First-principles data

- Au₃KS₂ in C2/m: DFT (PBEsol) average electron effective mass 0.37 mₑ
- Cu₂Au in P3̄m1, ε_[0001] = -2%, uniaxial: revPBE DOS near EF (about ±0.2 eV) 0.291 states/eV per atom, average band velocity magnitude at EF 10.89 10⁵ m/s, uniaxial normal stress (compression negative) -3.082 GPa
- 2H-GaCuO₂ in P6₃/mmc: WC (remark: without LO-TO splitting) highest Γ-point phonon frequency 755 cm^-1 [experiment: GaCuO2 (rhombohedral delafossite, R-3m): highest zone-centre phonon = 729 cm⁻¹ (Raman spectroscopy)]
- BaTiO3 in Amm2, +4.5% uniaxial strain along [100]: DFT (PBE) lowest zone-center optical phonon frequency (negative if imaginary) -282.6 cm^-1, mean clamped-ion dielectric constant 5.924, static refractive index n(0) averaged over directions 2.434 [experiment: unstrained BaTiO3 (orthorhombic, Amm2): refractive index = 2.395 (at 589 nm, least principal value); unstrained BaTiO3 (tetragonal perovskite, P4mm): electronic permittivity = 5.3 (single crystal, ellipsometry)]
- BAlPSb in P3m1, under 4 GPa: PET-OMAD-S (machine-learned potential) volume per atom 18.3 Å³ per atom
- cubic Mg₂Ge, using the Mg₂Si cell parameters: DFT (PBEsol) (remark: doubtful: the gap is so narrow that the bands may be crossed or inverted) calculated band gap 0.07 eV [experiment: unstrained Mg2Ge (antifluorite, Fm-3m): band gap = 0.54 eV (298 K, indirect)]
- rhodochrosite (MnCO3) in R-3c, -1.5% biaxial strain in the (10-10) plane, other dimensions held: r2SCAN meta-GGA net magnetic moment μ 0.00 μB/atom
- NiCu₂F₄ in Imma: r2SCAN meta-GGA calculated E_CBM − E_VBM over the mesh k-points only (may exceed the true Eg, taken as 0 if below 0.1 eV) 0.00 eV
- GeTe, two-dimensional structure, under an in-plane biaxial strain of +1%: r2SCAN meta-GGA nearest-neighbor distance averaged over all atoms 2.713 Å, thickness excluding van der Waals radii 2.882 Å, minimum first-shell coordination distance d_min of Te 2.713 Å, distance from Te to its farthest first-shell neighbor 3.422 Å
- GaInCdSe₄ in P222: r2SCAN meta-GGA unit-cell edge length a 5.509 Å, unit cell dimension b 5.833 Å, cell length c 6.040 Å, crystal density 5.243 g/cc, nearest-neighbor distance averaged over all atoms 2.490 Å
- CO₂ in C2/c: mBJ calculated band gap 8.49 eV
- ordered HfSe₀.₅Te₁.₅ in P3m1, using the W₂SeTe₃ cell parameters: optB88-vdW DOS near EF (about ±0.2 eV) 0.755 states/eV per atom